Simulation summary

tantalum niobium nitride (Ta2Nb3N5) (R-3m), P = 10 GPa by GGA-PBE → a 3.098 angstrom, c lattice constant 37.86 angstrom, density ρ 11.25 g/cm3, average nearest-neighbor distance 2.179 angstrom, shortest Nb–neighbor distance in the first coordination shell 2.194 angstrom, maximum first-shell bond length around niobium 2.213 angstrom
cinnabar HgTe (P3121) by GGA-PBE (remark: doubtful) → a 4.740 angstrom
ZrGa2-type TiAl2 by GGA-PBE → a 3.931 angstrom, unit-cell edge length b 12.15 angstrom, c lattice constant 4.007 angstrom, density ρ 3.535 g/cm3, average nearest-neighbor distance 2.731 angstrom, shortest Al–neighbor distance in the first coordination shell 2.716 angstrom [experiment: a = 3.959, b = 12.094 Å (diffraction, on the paper's own axes); TiAl2 (I41/amd): density 3.512 g/cm³ (X-ray density)]
tungsten molybdenum nitride (WMoN2) (Pmm2) by GGA-PBEsol → a 2.846 angstrom, unit-cell edge length b 2.852 angstrom, c lattice constant 4.939 angstrom, density ρ 12.75 g/cm3, average nearest-neighbor distance 2.162 angstrom